First-principles data

crystal	space group	case	theory	result	observed
CrMn2I6	C2/m	+0.5% biaxial strain in the (001) plane	vdW-DF	largest atomic spin magnetic moment 4.494 μB	-
Ti3Ga5	Pmmm, No. 47	-	LDA	density of electronic states g(E) within roughly 0.2 eV on either side of the Fermi level 0.538 states/eV per atom	-
ordered Cs0.25Rb0.75Na0.5Li0.5Te	Fmm2, No. 42	-	PBEsol	formation energy from the elements -1.0 eV per atom	-
NiGe (nickel monogermanide)	P213, No. 198	ε_[111] = +1%, uniaxial	PET-MAD-S 1.6 (machine-learned potential)	mean atomic volume 13 Å^3/atom	unstrained NiGe (Pnma): volume 13.40 Å³/atom (diffraction)
As2S2Se	R3m, No. 160	(0001) plane strained biaxially by -0.5%	HSE06+D3	cell length a 3.618 Å; c 27.66 Å; crystallographic density Dx 4.655 g/cc; mean nearest-neighbour distance 2.545 Å; distance from selenium to the closest atom in its first coordination shell 2.563 Å; distance from Se to its farthest first-shell neighbor 2.563 Å	-
ordered Hf0.5Zr0.5Ag4	C2/m, No. 12	ε_[100] = +3.6%, uniaxial	r2SCAN	cell length a 5.300 Å; lattice constant b 14.47 Å; c 5.153 Å; crystallographic density Dx 10.31 g/cc; mean nearest-neighbour distance 2.865 Å; distance from zirconium to the closest atom in its first coordination shell 2.899 Å	-
Li4CdN2	C2/m, No. 12	(0001) plane strained biaxially by +2.4%	PBE0-1/3	photon energy at which the absorption coefficient reaches 10 μm⁻¹ 4.069 eV; reflectivity at 589 nm 15.59 %; 589 nm refractive index 2.305; 193 nm refractive index 1.920; imaginary part of the refractive index at 193 nm 1.238	-
B2Al5P7	R3m	at 4 GPa	r2SCAN	hole conductivity effective mass (directional harmonic mean) 0.391 mₑ	-
SrMoO3 (strontium molybdenum trioxide)	Imma, No. 74	shear strain of +6.75% between the [100] and [001] directions	r2SCAN	density of electronic states g(E) within roughly 0.2 eV on either side of the Fermi level 0.415 states/eV per atom; strain energy Es 17.97 meV atom⁻¹; σ_shear 6.621 GPa	-
CsNa3S2	P-4m2	-	HSE06	calculated lowest direct bandgap 3.055 eV; hole conductivity effective mass (directional harmonic mean) 1.611 mₑ	-
Rb2SiSb2	Ibam, No. 72	+1% (010) biaxial strain, out-of-plane dimension fixed	HSE06	calculated lowest direct bandgap 1.440 eV; strain energy Es 1.133 meV atom⁻¹; mean in-plane stress (negative in compression) 0.448 GPa	-
Ni2Cu2InBi	P-6m2, No. 187	-	r2SCAN	mean atomic volume 15 Å^3/atom	-